How well do first-principles methods describe Li2PbF6 (P-31m)?

Lattice constant c
- calculated, DFT-r2SCAN: 4.667 Å
- calculated, DFT-PBEsol: 4.671 Å
- measured: 4.66 Å (Li2ZrF6 type)
- measured: 4.663 Å (293 K, powder X-ray diffraction)

Lattice constant a
- calculated, DFT-r2SCAN: 5 Å
- calculated, DFT-PBEsol: 5.031 Å
- measured: 5.01 Å (Li2ZrF6 type)
- measured: 5.011 Å (293 K, powder X-ray diffraction)